[r2SCAN meta-GGA] C22H27Cl2NPb (space group C2, #5): bandgap (r2SCAN, SOC not included) = 4.37 eV
[r2SCAN meta-GGA] In3AsSe3 (space group Cm, #8): bandgap (r2SCAN, SOC not included) = 0.48 eV
[r2SCAN meta-GGA] Rb3BP2 (space group C2/c): bandgap (r2SCAN, SOC not included) = 2.12 eV
[r2SCAN meta-GGA] Cu3Na2RbAs2 (space group R-3m, #166): bandgap (r2SCAN, SOC not included) = 0.64 eV
[r2SCAN meta-GGA] Cu2Mg2Ba3Sb4 (space group P-3m1, #164): bandgap (r2SCAN, SOC not included) = 0.40 eV
[r2SCAN meta-GGA] C4N4S3 (space group Pbcn, #60): bandgap (r2SCAN, SOC not included) = 2.97 eV
[r2SCAN meta-GGA] SiC2N6H12F6 (space group C2/m, #12): bandgap (r2SCAN, SOC not included) = 5.75 eV
[r2SCAN meta-GGA] La2CdPtO6 (space group P21/c): bandgap (r2SCAN, SOC not included) = 2.08 eV
[r2SCAN meta-GGA] GaBaAs (space group Cm, #8): bandgap (r2SCAN, SOC not included) = 0.37 eV
[r2SCAN meta-GGA] InTlCs2Br6 (space group Fm-3m, #225): bandgap (r2SCAN, SOC not included) = 1.93 eV
[r2SCAN meta-GGA] AlGaCu2Se4 (space group I-42m, #121): bandgap (r2SCAN, SOC not included) = 0.62 eV; vs experiment: CuAl0.5Ga0.5Se2 (alloy): band gap 2.21 eV (single crystal, 10 K, from A exciton series, wavelength-modulated reflectivity)
[r2SCAN meta-GGA] C9H10ClNO3S (space group P-1, #2): bandgap (r2SCAN, SOC not included) = 3.96 eV
[r2SCAN meta-GGA] Ca3Se2S (space group Immm, #71): bandgap (r2SCAN, SOC not included) = 2.52 eV
[r2SCAN meta-GGA] CaSr3Ba2Te6 (space group C2/m, #12): bandgap (r2SCAN, SOC not included) = 1.99 eV
[r2SCAN meta-GGA] YSeF (space group P4/nmm, #129): bandgap (r2SCAN, SOC not included) = 1.48 eV
[r2SCAN meta-GGA] Pd(NO3)2·2H2O (space group P21/c, #14): bandgap (r2SCAN, SOC not included) = 2.10 eV
[r2SCAN meta-GGA] Cs2Au2SnS4 (space group Fddd): bandgap (r2SCAN, SOC not included) = 2.35 eV
[r2SCAN meta-GGA] MgSr3GeN4 (space group Pnna, #52): bandgap (r2SCAN, SOC not included) = 1.98 eV
[r2SCAN meta-GGA] Ag2BaGeS4 (space group I222, #23): bandgap (r2SCAN, SOC not included) = 1.08 eV; vs experiment: Ag2BaGeS4 (tetragonal, I-42m): band gap 2.12 eV
[r2SCAN meta-GGA] α-GaLiO2: bandgap (r2SCAN, SOC not included) = 4.88 eV; vs experiment: GaLiO2 (Pna21): band gap 5.6 eV (powder, optical band gap)
[r2SCAN meta-GGA] AuNa3K2O4 (space group C2/m, #12): bandgap (r2SCAN, SOC not included) = 2.23 eV
[r2SCAN meta-GGA] Rb3NpO4(OH)2·3H2O (space group C2/c, #15): bandgap (r2SCAN, SOC not included) = 1.91 eV
[r2SCAN meta-GGA] MgHgCl4 (space group C2/m): bandgap (r2SCAN, SOC not included) = 2.88 eV
[r2SCAN meta-GGA] Rb4SeS (space group P4/mmm, #123): bandgap (r2SCAN, SOC not included) = 2.30 eV